Simulation summary

Within GGA-PBEsol, CrFePt6 [P4/mmm] ((110) biaxial strain, ε = +1.6%) is found to have a volume of 14.6 Å³/atom.
Al2BiIrO8 [Cmmm] was studied in r²SCAN, where its formation energy equals -1.88 eV/atom.
Ag6CaLa2 [P6/mmm] (-2.4% strain along [11-20], no Poisson relaxation) was studied in GGA-PBEsol, where its density of states within about 0.2 eV of the Fermi level equals 0.780 states/eV per atom, its energy relative to the unstrained cell equals 4.741 meV/atom and its uniaxial stress, positive in tension equals -2.846 GPa.
Within HSE06+D3, C20H16Br2 [P-1] ((001) biaxial strain, ε = -1.6%) is found to have a longest distance from H to its first shell of neighbours of 1.086 Å and a strain normal to the (001) plane of 0.763 %.
AsCuSe4 [I-4] was studied in MS-B86bl (remark: doubtful: it includes the strain energy of another functional's geometry), where its formation energy equals 0.22 eV/atom.
Within HSE, CoNiSi2 [P2_1/m] is found to have a density of states within about 0.2 eV of the Fermi level of 0.119 states/eV per atom, a spin polarisation near the Fermi level of -14.32 % and a largest spin moment on one atom of 0.822 μB.
Within PET-MAD-S 1.6+D3(BJ) (machine-learned potential), AgAuCl4 [C2/m] is found to have a volume of 25.5 Å³/atom. In the lab, AgAuCl4 (C2/c) shows a volume of 24.88 Å³/atom (diffraction).
CoIr4Zn [P4/mmm] was studied in rVV10, where its density of states within about 0.2 eV of the Fermi level equals 1.052 states/eV per atom, its spin polarisation near the Fermi level equals 0.81 %, its shear modulus (Hill average) equals 124.0 GPa, its Young's modulus (Hill average) equals 317.6 GPa, its elastic constant C11 equals 473.7 GPa and its elastic constant C12 equals 122.6 GPa.
Ag2CuF4 [Cmce] ((001) biaxial strain, ε = -0.5%) was studied in r²SCAN, where its volume equals 15.4 Å³/atom.
Within DD-r²SCANH, pyrochlore Bi2O7Sn2 ((110) biaxial strain, ε = +2%) is found to have a theoretical smallest direct gap of 4.532 eV.
Within RPA@r²SCAN, Ni2TaZn [P4/mmm] is found to have a formation energy of -0.23 eV/atom.
Within r²SCAN+D3(BJ), NbS2 [R-3m] ((0001) biaxial strain, ε = +1.2%) is found to have a theoretical band gap of 0.00 eV. In the lab, unstrained NbS2 (P63/mmc) shows a band gap of 0 eV (a metal, no gap).
O8TiV2W [Cm] was studied in GGA-PBEsol, where its formation energy equals -2.50 eV/atom.
Within r²SCAN+D3(BJ), C4H5BrClN3 [P-1] (at 1 GPa) is found to have a lowest optical phonon at the zone centre (negative if imaginary) of 55.12 cm⁻¹.
Cu2Pd4SiY [R-3m] was studied in HSE, where its theoretical band gap equals 0.00 eV.
Within OFR2, MnPd [P4/mmm] (at p = 3 GPa) (remark: not the ground state) is found to have a volume of 14.3 Å³/atom. As measured, MnPd (P4/mmm) at ambient pressure has a volume of 14.84 Å³/atom (diffraction).
C8H6N2O2S4 [P-1] (at p = 1 GPa) was studied in r²SCAN-L, where its hole mass (harmonic mean over directions) equals 0.816 m_e.
Co5IrTaW [Amm2] was studied in GGA-PBEsol, where its volume equals 11.9 Å³/atom.
Within AM05, NiSn2P3 [Cm] (remark: doubtful: it includes the strain energy of another functional's geometry) is found to have a formation energy of -0.07 eV/atom.
TiW2Al6 [C222] was studied in SOGGA, where its density of states within about 0.2 eV of the Fermi level equals 0.781 states/eV per atom.
Within LDA, Mn3O6W [R-3] (-1.5% strain along [11-20], no Poisson relaxation) (remark: not the ground state) is found to have a largest spin moment on one atom of 4.246 μB. Experiment gives unstrained Mn3O6W (Ni3TeO6-type, R3) an ordered moment of 4.4 μB (for Mn, 5 K, neutron powder diffraction).
LiSe2Ta [P6_3/mmc] (cell parameters taken from LiTaS2) was studied in GW (G0W0 from PBE), where its theoretical band gap equals 1.00 eV.
Within rev-vdW-DF2, W5Ta [P4/mmm] is found to have a theoretical band gap of 0.00 eV.
Sn2As2Te5 [P-3m1] (-1.5% biaxial strain in the (0001) plane, other dimensions held) was studied in r²SCANh (remark: doubtful), where its theoretical band gap equals 0.43 eV.